Computed values

Within SevenNet-l3i5 (machine-learned potential), MnRu3B2C2 (P-6m2, hexagonal) is found to have a Voigt–Reuss–Hill shear modulus of 26.53 GPa, a VRH Young's modulus of 77.01 GPa, an elastic constant C11 of 284.8 GPa, an elastic constant C12 of 252.2 GPa, an elastic constant C13 of 244.0 GPa and an elastic constant C33 of 334.7 GPa.

Ti4AlC2Bi (P-6m2, hexagonal) was studied in PBE, where its density of states within about 0.2 eV of the Fermi energy equals 0.440 states/eV per atom.

Within rev-vdW-DF2, PbSnI6 (R3, rhombohedral) (under uniaxial strain of -0.8% in the [11-20] direction) is found to have a cell volume per atom of 41.2 Å3/atom.

TiPtSi2 (P4/mmm, tetragonal) was studied in MACE-MPA-0 (machine-learned potential), where its formation enthalpy equals -0.60 eV per atom.

RuCoTiSi6 (I4mm, tetragonal) was studied in PBE, where its cell volume per atom equals 14.9 Å3/atom.

InAlNAs (R3m) (on the lattice of InGaNAs) was studied in PBE (remark: doubtful), where its mean carrier speed at the Fermi energy equals 3.679 10⁵ m/s.

Within PBE, Pb3ZrTi2O9 (Pmm2, orthorhombic) is found to have a cell volume per atom of 14.4 Å3/atom.

Within PBEsol, SiO2 (P6422) (-1.6% biaxial strain in the (0001) plane) is found to have a cell volume per atom of 13.7 Å3/atom. As measured, unstrained SiO2 (P6222) has a volume of 13.23 Å³/atom (diffraction).

Within PBEsol, tetragonal PbTiO3 (P4mm, tetragonal) (remark: doubtful) is found to have a conduction-band effective mass of 0.81 m0.

Ga2SeS (P63mc, hexagonal) (under uniaxial strain of +2% in the [1-100] direction, other dimensions fixed) was studied in HSE06@PBE, where its theoretical band gap Eg equals 1.77 eV.

Al4AsSb3 (Amm2, orthorhombic) was studied in HSE06, where its theoretical band gap Eg equals 1.14 eV.

A freestanding sheet of CrI3 (biaxial in-plane strain ε = +0.75%) was studied in PBEsol, where its electron affinity (EA) equals 4.43 eV.

GeSi9 (Imm2) (+6.75% shear strain between [100] and [001]) was studied in PBEsol, where its strain energy per atom equals 21.09 meV per atom and its stress in shear equals 4.855 GPa.

AsFeNi2O6 (R3, rhombohedral) was studied in MACE-MPA-0 (machine-learned potential), where its bulk elastic modulus equals 211 GPa.

Within PBE, Pb2ZrTiO6 (P4mm, tetragonal) (under uniaxial strain of -1% in the [001] direction) is found to have a mean ε_trans of 0.237 %.

Within LDA, W3MoSi8 (P2/m, monoclinic) is found to have a theoretical band gap Eg of 0.00 eV.